According to rev-vdW-DF2, 1T-VS2 (space group P-3m1) (at 4.5 GPa) has a computed energy gap of 0.0 eV.

At the hybrid DFT (HSE06) level, intermetallic Ta2V4FeIr (space group Pm) ([010] axis strained uniaxially by -0.5%) shows a computed energy gap of 0.0 eV.

At the GW (G0W0@HSE06) level, ZrGeO4 (space group C2/m) shows a computed energy gap of 6.5 eV.

At the WC level, intermetallic Nb3Al2Mo4 (space group P-3m1) ([1-100] axis strained uniaxially by -4.5%) shows a computed energy gap of 0.0 eV.

At the DD-r2SCANH level, Al3GaGe4Se4 (space group Pm) shows a computed energy gap of 1.6 eV.

At the N12-SX level, Zn8S6TeSe (space group Pm) shows a computed energy gap of 1.9 eV.

According to HISS, RuCo2Ni2Si10 (space group R3m) (-2.4% biaxial strain in the (0001) plane) has a computed energy gap of 0.0 eV.

According to hybrid DFT (HSE06), LaCeCu2Ge2 (space group P-6m2) has a computed energy gap of 0.0 eV.

According to DFT-PBEsol, La4PbAsTe2 (space group P2/m) has a computed energy gap of 0.0 eV.

At the hybrid DFT (HSE06) level, Cu3AsS3Se (space group Cm) (remark: doubtful) shows a computed energy gap of 0.5 eV.

At the DFT (r2SCAN) level, HfTiCSi (space group Pm) ((100)-plane biaxial strain: +2%) shows a computed energy gap of 0.0 eV.

At the hybrid DFT (HSE06) level, intermetallic VRe (space group P2_1/m) (shear strain of +1.5% between the [010] and [100] directions) shows a computed energy gap of 0.0 eV.

At the hybrid DFT (HSE06) level, barium palladium sulfide (Ba2PdS) (space group R-3m) shows a computed energy gap of 1.1 eV.

According to hybrid DFT (HSE06), SnSSe (space group P6_3mc) has a computed energy gap of 1.5 eV. Experimentally, SnSSe (alloy, P-3m1) has a band gap of 1.59 eV (nanostructure, diffuse reflectance).

According to hybrid DFT (HSE06), LaSeBr (space group Pnma) has a computed energy gap of 2.3 eV.

According to DFT-PBEsol, hafnium niobium nitride (Hf4NbN4) (space group I4/m) (pressure: 20 GPa) has a computed energy gap of 0.0 eV.

According to DFT (r2SCAN), Cu3Au-type PtNi3 has a computed energy gap of 0.0 eV.

At the hybrid DFT (HSE06) level, Fe5SbAs3 (space group Imm2) (shear strain of +6.75% between the [001] and [100] directions) shows a computed energy gap of 0.0 eV.

At the Hartree-Fock level, thallium tin gallium fluoride (TlSnGaF6) (space group P3) shows a computed energy gap of 11.7 eV.

At the DFT (r2SCAN) level, HNiOCl (space group Cm) (FM configuration) shows a computed energy gap of 2.1 eV.

At the LDA+U level, magnesium zinc telluride (MgZn5Te6) (space group P3m1) shows a computed energy gap of 1.3 eV.

At the HISS+SOC level, AlSiGe2C3N (space group Pm) shows a computed energy gap of 3.7 eV.

According to DFT-PBEsol, intermetallic Ni5Sn (space group C2/m) (antiferromagnetic order between adjacent (010) planes) has a computed energy gap of 0.0 eV.

According to DFT (r2SCAN), Rb2TiBrCl5 (space group I4mm) (+2.25% uniaxial strain along [110], other dimensions held) has a computed energy gap of 2.1 eV.